Simulation summary

[MACE-MPA-0 (machine-learned potential)] Al6FeGe2 (P-62m): shear modulus (Hill average) = 23.45 GPa, Young's modulus (Hill average) = 64.39 GPa, elastic constant C11 = 119.6 GPa, elastic constant C12 = 77.88 GPa, elastic constant C13 = 65.50 GPa, elastic constant C33 = 106.9 GPa
[MACE-MPA-0 (machine-learned potential)] Nb3Co4Ge2Si2 (Immm): shear modulus (Hill average) = 111.0 GPa, Young's modulus (Hill average) = 285.4 GPa, Poisson's ratio (Hill average) = 0.286, longitudinal speed of sound in a polycrystal = 6.839 km/s, transverse speed of sound in a polycrystal = 3.743 km/s, elastic Debye temperature = 520.0 K
[SevenNet-0 (machine-learned potential)] Mg6O8Ti (Fm-3m): shear modulus (Hill average) = 73.36 GPa, Young's modulus (Hill average) = 184.8 GPa, elastic constant C11 = 201.7 GPa, elastic constant C12 = 91.30 GPa, elastic constant C44 = 88.75 GPa, Poisson's ratio (Hill average) = 0.260
[MACE-MPA-0 (machine-learned potential)] Sc2Te2Se (Immm): shear modulus (Hill average) = 25.47 GPa, Young's modulus (Hill average) = 60.87 GPa, Poisson's ratio (Hill average) = 0.195, longitudinal speed of sound in a polycrystal = 3.674 km/s, transverse speed of sound in a polycrystal = 2.261 km/s, elastic Debye temperature = 243.8 K
[MACE-MPA-0 (machine-learned potential)] BaCo2Si (P6_3/mmc): shear modulus (Hill average) = 35.89 GPa, Young's modulus (Hill average) = 94.44 GPa, elastic constant C11 = 189.3 GPa, elastic constant C12 = 86.81 GPa, elastic constant C13 = 26.82 GPa, elastic constant C33 = 137.9 GPa
[SevenNet-0 (machine-learned potential)] Ba2C2I (C2/c) (remark: doubtful: it relaxed to a cell whose proportions differ from the given one's by over 8%): shear modulus (Hill average) = 7.66 GPa, Young's modulus (Hill average) = 20.92 GPa, Poisson's ratio (Hill average) = 0.365, longitudinal speed of sound in a polycrystal = 2.896 km/s, transverse speed of sound in a polycrystal = 1.335 km/s, elastic Debye temperature = 139.8 K
[PET-OMat-S (machine-learned potential)] AuBiPbSe3 (P2_1/m): shear modulus (Hill average) = 8.92 GPa, Young's modulus (Hill average) = 22.96 GPa, Poisson's ratio (Hill average) = 0.288, longitudinal speed of sound in a polycrystal = 1.919 km/s, transverse speed of sound in a polycrystal = 1.047 km/s, elastic Debye temperature = 113.2 K
[PET-OMat-S (machine-learned potential)] Ca3Ga (P4/mmm): shear modulus (Hill average) = 15.47 GPa, Young's modulus (Hill average) = 38.25 GPa, elastic constant C11 = 48.37 GPa, elastic constant C12 = 17.73 GPa, elastic constant C13 = 14.80 GPa, elastic constant C33 = 31.61 GPa
[PET-OMAD-S+D3(BJ) (machine-learned potential)] Sc2GaAlN4 (Cm): shear modulus (Hill average) = 147.4 GPa, Young's modulus (Hill average) = 362.8 GPa, Poisson's ratio (Hill average) = 0.231, longitudinal speed of sound in a polycrystal = 9.076 km/s, transverse speed of sound in a polycrystal = 5.368 km/s, elastic Debye temperature = 825.9 K
[PET-OMat-S (machine-learned potential)] Al2As7Ga3In2 (R3m): shear modulus (Hill average) = 32.72 GPa, Young's modulus (Hill average) = 82.38 GPa, elastic constant C11 = 105.2 GPa, elastic constant C12 = 35.40 GPa, elastic constant C13 = 28.74 GPa, elastic constant C33 = 116.9 GPa
[r2SCAN+rVV10] HfSe4W (P-3m1): shear modulus (Hill average) = 29.27 GPa, Young's modulus (Hill average) = 70.32 GPa, elastic constant C11 = 131.0 GPa, elastic constant C12 = 21.76 GPa, elastic constant C13 = 13.27 GPa, elastic constant C33 = 43.71 GPa
[PET-OMat-S (machine-learned potential)] AgCaPdSi2 (I-4m2): shear modulus (Hill average) = 37.58 GPa, Young's modulus (Hill average) = 99.27 GPa, elastic constant C11 = 141.8 GPa, elastic constant C12 = 46.05 GPa, elastic constant C13 = 77.61 GPa, elastic constant C33 = 155.7 GPa
[PET-OMAD-S (machine-learned potential)] Sb3Sc2Y (I4/mmm): shear modulus (Hill average) = 36.01 GPa, Young's modulus (Hill average) = 91.63 GPa, elastic constant C11 = 112.1 GPa, elastic constant C12 = 68.53 GPa, elastic constant C13 = 19.66 GPa, elastic constant C33 = 164.2 GPa
[PET-OMAD-S+D3(BJ) (machine-learned potential)] AsBrSe (P6_3mc): shear modulus (Hill average) = 20.66 GPa, Young's modulus (Hill average) = 52.48 GPa, elastic constant C11 = 77.03 GPa, elastic constant C12 = 30.27 GPa, elastic constant C13 = 20.22 GPa, elastic constant C33 = 54.56 GPa
[PET-OMat-S (machine-learned potential)] Al3Sc5 (I4/mcm): shear modulus (Hill average) = 32.07 GPa, Young's modulus (Hill average) = 82.69 GPa, elastic constant C11 = 134.8 GPa, elastic constant C12 = 47.01 GPa, elastic constant C13 = 33.00 GPa, elastic constant C33 = 101.8 GPa
[SevenNet-0 (machine-learned potential)] AlGa2NP2 (P3m1): shear modulus (Hill average) = 29.72 GPa, Young's modulus (Hill average) = 79.73 GPa, elastic constant C11 = 122.6 GPa, elastic constant C12 = 73.36 GPa, elastic constant C13 = 56.10 GPa, elastic constant C33 = 136.7 GPa
[GFN1-xTB (tight binding)] Ag6Pd (R-3): shear modulus (Hill average) = 26.52 GPa, Young's modulus (Hill average) = 73.97 GPa, elastic constant C11 = 157.9 GPa, elastic constant C12 = 99.40 GPa, elastic constant C13 = 93.50 GPa, elastic constant C33 = 163.8 GPa
[PET-OMat-S (machine-learned potential)] As2Bi2Ga3In (Pmm2): shear modulus (Hill average) = 22.46 GPa, Young's modulus (Hill average) = 57.03 GPa, Poisson's ratio (Hill average) = 0.270, longitudinal speed of sound in a polycrystal = 3.399 km/s, transverse speed of sound in a polycrystal = 1.909 km/s, elastic Debye temperature = 203.4 K
[MACE-MPA-0 (machine-learned potential)] CrTi2NbN4 (R3m): shear modulus (Hill average) = 118.1 GPa, Young's modulus (Hill average) = 307.7 GPa, elastic constant C11 = 419.3 GPa, elastic constant C12 = 177.0 GPa, elastic constant C13 = 198.3 GPa, elastic constant C33 = 354.6 GPa
[PET-MAD-S 1.6 (machine-learned potential)] Ge7S6Se (R-3): shear modulus (Hill average) = 29.26 GPa, Young's modulus (Hill average) = 63.27 GPa, elastic constant C11 = 58.45 GPa, elastic constant C12 = 2.31 GPa, elastic constant C13 = 10.82 GPa, elastic constant C33 = 62.89 GPa
[MACE-MPA-0 (machine-learned potential)] Mn3W5 (I4/mmm), lattice parameters set to Fe5Mn3 values: shear modulus (Hill average) = 162.4 GPa, Young's modulus (Hill average) = 451.3 GPa, elastic constant C11 = 930.3 GPa, elastic constant C12 = 512.1 GPa, elastic constant C13 = 602.8 GPa, elastic constant C33 = 855.6 GPa
[SevenNet-0+D3(BJ) (machine-learned potential)] Mg2Hg3Zn2Te7 (R3m): shear modulus (Hill average) = 9.47 GPa, Young's modulus (Hill average) = 26.39 GPa, elastic constant C11 = 55.22 GPa, elastic constant C12 = 34.41 GPa, elastic constant C13 = 32.17 GPa, elastic constant C33 = 64.87 GPa
[PET-MAD-S 1.6 (machine-learned potential)] CaGaMg5Sn (C2/c): shear modulus (Hill average) = 25.68 GPa, Young's modulus (Hill average) = 63.51 GPa, Poisson's ratio (Hill average) = 0.236, longitudinal speed of sound in a polycrystal = 4.989 km/s, transverse speed of sound in a polycrystal = 2.931 km/s, elastic Debye temperature = 333.9 K
[DFT-PBEsol] cubic KO3Ta: shear modulus (Hill average) = 128.9 GPa, Young's modulus (Hill average) = 319.4 GPa, elastic constant C11 = 455.6 GPa, elastic constant C12 = 78.02 GPa, elastic constant C44 = 99.41 GPa [observed: shear modulus 124 GPa, Young's modulus 316 GPa, C11 393.6 GPa, C12 102.7 GPa (cubic perovskite, single crystal, Brillouin scattering), C44 109 GPa (cubic, single crystal, 298 K)]